LDA gives CdMgLi₂N₂ (space group R3m) a calculated lowest direct bandgap of 0.622 eV.
PBEsol predicts that ZrIrCoAl (space group F-43m) (-1.2% biaxial strain in the (001) plane) has a cell volume per atom of 14.6 Å3/atom.
r2SCAN+D3(BJ) predicts that NbTa₃S₈ (space group R-3m) has a cell volume per atom of 19.8 Å3/atom.
PET-OMAD-S (machine-learned potential) predicts that Cu₄HfY (space group P4/mmm) has an E_form of -0.15 eV atom⁻¹.
PBEsol predicts that Mg₂SrAs₂ (space group P-3m1) (under uniaxial strain of +4.5% in the [0001] direction, other dimensions fixed) has a calculated lowest direct bandgap of 1.210 eV.
LDA gives HfNi2Ga (space group Fm-3m) a density of states within about 0.2 eV of the Fermi energy of 0.683 states/eV per atom and an average band velocity magnitude at E_F of 3.643 10⁵ m/s.
HISS predicts that PtNb₂Ta₂ (space group Cm) (+2.4% [010] uniaxial strain) has a cell volume per atom of 17.4 Å3/atom.
When In3Sc (Pm-3m) is measured, the volume is 22.18 Å³/atom (diffraction). r2SCAN+SOC gives In₃Sc (space group Fm-3m) a cell volume per atom of 24.2 Å3/atom.
PBEsol gives MoLaN₃ (space group Pmc2₁) (-1.6% [010] uniaxial strain) (remark: doubtful) a mean clamped-ion dielectric constant of 15.37 and a mean long-wavelength refractive index of 3.920.
HSEsol predicts that AgMgCl₃ (space group P-31m) has a calculated energy gap of 4.49 eV.
r2SCAN predicts that Hf2Mn3Ga (space group R-3m) (+1% biaxial strain in the (0001) plane, other dimensions held) has a calculated energy gap of 0.00 eV.
PBEsol gives YSF (space group Pnma) ((001) biaxial strain, ε = -1%) (remark: without LO-TO splitting) a top zone-centre optical mode of 448 1/cm.
HSE06 predicts that IrRbF₆ (space group R-3m) has a max. atomic spin moment m_s of 1.394 Bohr magnetons.
r2SCAN predicts that ZnCuAl (space group Ama2) (on the lattice of AuCuAl) has an intrinsic resistivity at 300 K of 13.3 uOhm cm.
r2SCAN gives CaMg₃ (space group Pm-3m) a mass density of 1.736 g/cm^3, a mean nearest-neighbour (NN) spacing of 3.368 Å, a lattice parameter a of 4.763 Å and an average distance from the Ca site to its 12 nearest neighbors of 3.368 Å.
PBEsol predicts that CuZrSi₂ (space group P4/nmm) (with the lattice vectors of ZrCuGe₂) has a density of states within about 0.2 eV of the Fermi energy of 0.432 states/eV per atom.
PET-MAD-S 1.6 (machine-learned potential) predicts that AlAg₂AsS₄ (space group P1) has a lowest zone-center optical phonon frequency (negative if imaginary) of 36.15 1/cm.
In the lab, Al0.75Ga0.25N (alloy, wurtzite, P63mc) shows a band gap of 5.25 eV (film, 300 K, deep-UV photoluminescence). HSE06 gives GaAl3N4 (space group P3m1) (+1.5% uniaxial strain along [0001]) a calculated lowest direct bandgap of 4.559 eV.
PET-MAD-S 1.6 (machine-learned potential) predicts that AlRuTaTi (space group Pmmm) (remark: doubtful: it relaxed to a cell whose proportions differ from the given one's by over 8%) has a shear modulus (VRH average) of 70.97 GPa, an isotropic Young's modulus in the Voigt–Reuss–Hill (VRH) scheme of 186.9 GPa, an isotropic Poisson ratio (VRH) of 0.317, a polycrystalline longitudinal sound velocity of 5.235 km/s, a polycrystalline transverse sound velocity of 2.711 km/s and a Θ_D (elastic) of 363.6 K.
HSE06 gives 4H-SiC (space group P6₃mc) ([0001]–[1-100] shear strain: +3%) a lowest zone-center optical phonon frequency (negative if imaginary) of 198.0 1/cm.
r2SCAN+SOC predicts that CuPt4 (space group I4/m) (+1.6% biaxial strain in the (001) plane, other dimensions held) has a density of states within about 0.2 eV of the Fermi energy of 1.092 states/eV per atom, an E_strained − E_unstrained of 11.44 meV/atom and a mean in-plane stress σ_∥ (positive = tensile) of 7.565 GPa.
PBEsol predicts that Ga₂ZnBaGe (space group I-4m2) has a density of states within about 0.2 eV of the Fermi energy of 0.333 states/eV per atom, a shear modulus (VRH average) of 27.46 GPa, an isotropic Young's modulus in the Voigt–Reuss–Hill (VRH) scheme of 70.80 GPa, an elastic tensor component C11 of 79.91 GPa, an elastic tensor component C12 of 44.67 GPa and an elastic tensor component C13 of 40.40 GPa.
r2SCAN predicts that NbWMoC3 (space group Amm2) has a λ_ep of 0.550 and an electron mean free path λ (300 K) of 4.706 nm.
PBEsol predicts that InAl2AsBi2 (space group P3m1) (on the lattice of InAl2AsSb2) has a lowest zone-center optical phonon frequency (negative if imaginary) of 15.36 1/cm.
SevenNet-0 (machine-learned potential) predicts that Sn₂Cu₂Ni₃Co (space group Fmmm) (at a pressure of 3 GPa) (remark: without LO-TO splitting) has a top zone-centre optical mode of 258 1/cm.
r2SCAN gives HgCu₂GeS₂Te₂ (space group C2) ((010) biaxial strain, ε = -2%) a cell volume per atom of 23.6 Å3/atom.
PET-OMAD-S (machine-learned potential) predicts that CuPt₅Zn₂ (space group I4/mmm) has a shear modulus (VRH average) of 63.12 GPa, an isotropic Young's modulus in the Voigt–Reuss–Hill (VRH) scheme of 172.1 GPa, an elastic tensor component C11 of 298.7 GPa, an elastic tensor component C12 of 134.0 GPa, an elastic tensor component C13 of 194.2 GPa and an elastic tensor component C33 of 244.1 GPa.
HSE06 gives TiRuAuPt (space group Pmmm) (on the lattice of TiRuIrPt) a density of states within about 0.2 eV of the Fermi energy of 0.478 states/eV per atom and an average band velocity magnitude at E_F of 4.403 10⁵ m/s.
HSE06 gives Ir2Si3 (space group P-3m1) (on the lattice of Co2Si3) a density of states within about 0.2 eV of the Fermi energy of 0.138 states/eV per atom.
r2SCAN+D3(BJ) predicts that Ag₄Cu₄Ge (space group I4/mmm) has a cell volume per atom of 14.4 Å3/atom.
LDA gives Pt₂TaMg (space group P4/mmm) a cell volume per atom of 15.4 Å3/atom.
LDA gives InTi (space group P4/mmm) an in-plane ρλ product of 10.35 10⁻¹⁶ Ω m² and a c-axis resistivity–mean free path product of 15.57 10⁻¹⁶ Ω m².